Within WC, rhombohedral Y₂BiTe in No. 166 is found to have an average DOS within approximately ±0.4 eV of the Fermi level of 0.429 states/eV per atom.
Within mBEEF, tetragonal manganese mononitride (MnN) in No. 139 ((100) plane strained biaxially by +1%) is found to have an average DOS within approximately ±0.4 eV of the Fermi level of 0.301 states/eV per atom and a highest spin moment of any atom of 3.489 μB. As measured, unstrained MnN (θ, tetragonally distorted rocksalt, I4/mmm) has an ordered moment of 3.3 μB (for Mn, 298 K, neutron powder diffraction).
orthorhombic Co₂AgCu in No. 51 was studied in HSE (remark: doubtful: the cells may be in different spin or electronic states, so their differences needn't come from the stated change), where its average DOS within approximately ±0.4 eV of the Fermi level equals 0.276 states/eV per atom, its spin polarisation near the Fermi level equals -15.58 % and its highest spin moment of any atom equals 2.182 μB.
monoclinic Cu₄Rh₂NiAl₇ in No. 12 was studied in r²SCAN, where its average DOS within approximately ±0.4 eV of the Fermi level equals 0.257 states/eV per atom.
orthorhombic Cd₂N in No. 60 was studied in DFT-LDA, where its average DOS within approximately ±0.4 eV of the Fermi level equals 0.370 states/eV per atom.
Within DFT-LDA, Ti2Si2O7 in C2/m (+1.5% uniaxial strain along [010]) is found to have an average DOS within approximately ±0.4 eV of the Fermi level of 0.558 states/eV per atom, a spin polarisation near the Fermi level of 55.32 % and a highest spin moment of any atom of 0.749 μB.
Within r²SCAN, orthorhombic V₁₅Fe in No. 65 is found to have an average DOS within approximately ±0.4 eV of the Fermi level of 1.392 states/eV per atom.
HfZrN2 in C2/m (+1% biaxial strain in the (001) plane) was studied in WC, where its average DOS within approximately ±0.4 eV of the Fermi level equals 0.308 states/eV per atom.
Within r²SCAN, α-cobalt metal in No. 194 (parallel spins) is found to have an average DOS within approximately ±0.4 eV of the Fermi level of 0.842 states/eV per atom, a spin polarisation near the Fermi level of -70.18 % and a highest spin moment of any atom of 1.924 μB. When Co (P63/mmc) is measured, the ordered moment is 1.71 μB (powder, for Co).
orthorhombic Hf₃NbO₈ in No. 65 (uniaxial strain ∥ [010]: +3%) was studied in r²SCAN, where its average DOS within approximately ±0.4 eV of the Fermi level equals 0.410 states/eV per atom, its E_strained − E_unstrained equals 13.82 meV per atom and its axial stress under uniaxial loading (tensile positive) equals 14.15 GPa.
monoclinic neptunium disilicide (NpSi₂) in No. 15 ((001) plane strained biaxially by +4.5%) was studied in r²SCAN, where its average DOS within approximately ±0.4 eV of the Fermi level equals 0.857 states/eV per atom and its highest spin moment of any atom equals 3.797 μB.
Within HSE, hexagonal NbMnAl in No. 194 (ferromagnetic) is found to have an average DOS within approximately ±0.4 eV of the Fermi level of 0.440 states/eV per atom, a spin polarisation near the Fermi level of 18.66 % and a highest spin moment of any atom of 4.004 μB.
Within HSE, monoclinic WNb₁₀ in No. 12 (using the WMo₁₀ cell parameters) is found to have an average DOS within approximately ±0.4 eV of the Fermi level of 0.942 states/eV per atom.
tetragonal ordered HfTa₀.₅Nb₀.₅Cr₄ in No. 115 was studied in DFT-LDA, where its average DOS within approximately ±0.4 eV of the Fermi level equals 0.781 states/eV per atom.
orthorhombic ordered Hf₀.₅Zr₀.₅Ta₃Ge₂ in No. 38 was studied in HSE, where its average DOS within approximately ±0.4 eV of the Fermi level equals 0.284 states/eV per atom.
Within GGA-PBEsol, tetragonal CaCoRuSiGe in No. 99 is found to have an average DOS within approximately ±0.4 eV of the Fermi level of 0.656 states/eV per atom.
orthorhombic LuGeTe₄ in No. 36 (at a pressure of 1.5 GPa) was studied in rev-vdW-DF2, where its average DOS within approximately ±0.4 eV of the Fermi level equals 0.423 states/eV per atom.
Within EV93, triclinic AgAuGa₂Te₈ in No. 2 is found to have an average DOS within approximately ±0.4 eV of the Fermi level of 0.500 states/eV per atom.
tetragonal NbW in No. 141 was studied in GGA-PBEsol, where its average DOS within approximately ±0.4 eV of the Fermi level equals 0.691 states/eV per atom.
Within LAK, orthorhombic ordered Ta₀.₅Nb₀.₅O₂ in No. 31 (at a pressure of 10 GPa) is found to have an average DOS within approximately ±0.4 eV of the Fermi level of 0.384 states/eV per atom.
Within AM05, tetragonal Pb₄Fe₃O₈F in No. 123 (at a pressure of 3 GPa) is found to have an average DOS within approximately ±0.4 eV of the Fermi level of 0.433 states/eV per atom, a spin polarisation near the Fermi level of -48.89 % and a highest spin moment of any atom of 3.593 μB.
Within GGA-PBEsol, monoclinic CoMoSe₄ in No. 13 is found to have an average DOS within approximately ±0.4 eV of the Fermi level of 0.555 states/eV per atom, an isotropic shear modulus μ (Hill approximation) of 65.51 GPa, a Hill-averaged Young's modulus of 165.5 GPa, a Poisson's ratio (Hill) of 0.263, a longitudinal wave speed cL in a polycrystal of 5.293 km/s and a polycrystalline transverse sound velocity of 2.999 km/s.
monoclinic ordered ZrIrSi₀.₇₅Ge₀.₂₅ in No. 6 was studied in WC, where its average DOS within approximately ±0.4 eV of the Fermi level equals 0.543 states/eV per atom.
cubic La₃Cu₄Al₄ in No. 217 (using the La₃Cu₄Sn₄ cell parameters) was studied in r²SCAN, where its average DOS within approximately ±0.4 eV of the Fermi level equals 0.470 states/eV per atom.
monoclinic Ti₁₀B₅CSi₄ in No. 6 (uniaxial strain ∥ [100]: +1%, transverse dimensions constant) was studied in r²SCAN, where its average DOS within approximately ±0.4 eV of the Fermi level equals 0.438 states/eV per atom, its E_strained − E_unstrained equals 0.905 meV per atom and its axial stress under uniaxial loading (tensile positive) equals 2.387 GPa.
Within rev-vdW-DF2, rhombohedral In₃B₄N₄P₃ in No. 160 is found to have an average DOS within approximately ±0.4 eV of the Fermi level of 0.145 states/eV per atom.
Within HSE, monoclinic RhNiSi₃Ge in No. 6 (remark: doubtful: the average over energy may be far from the value at the Fermi level itself, and can even change the other way) is found to have an average DOS within approximately ±0.4 eV of the Fermi level of 0.171 states/eV per atom.
Within HSE, monoclinic Ca₂Ag₂MnNi₇ in No. 6 is found to have an average DOS within approximately ±0.4 eV of the Fermi level of 0.273 states/eV per atom, a spin polarisation near the Fermi level of -14.39 % and a highest spin moment of any atom of 4.204 μB.
orthorhombic Nb₃Ru₅Ir₄ in No. 47 (using the Nb₃Ru₅Co₄ cell parameters) was studied in GGA-PBEsol, where its average DOS within approximately ±0.4 eV of the Fermi level equals 0.711 states/eV per atom, its isotropic shear modulus μ (Hill approximation) equals 228.3 GPa, its Hill-averaged Young's modulus equals 591.4 GPa, its Poisson's ratio (Hill) equals 0.295, its longitudinal wave speed cL in a polycrystal equals 6.924 km/s and its polycrystalline transverse sound velocity equals 3.733 km/s.
cubic TiNb₁₅ in No. 221 ((110) plane strained biaxially by +2.4%) was studied in r²SCAN, where its average DOS within approximately ±0.4 eV of the Fermi level equals 1.360 states/eV per atom, its E_strained − E_unstrained equals 6.371 meV per atom and its mean in-plane stress (negative in compression) equals 1.837 GPa.
Within r2SCAN-L, monoclinic Y₆As₅S in No. 12 is found to have an average DOS within approximately ±0.4 eV of the Fermi level of 0.173 states/eV per atom.
Within vdW-DF-C09, monoclinic HfTaNb₂S₈ in No. 12 ((100) plane strained biaxially by +2%) is found to have an average DOS within approximately ±0.4 eV of the Fermi level of 0.420 states/eV per atom.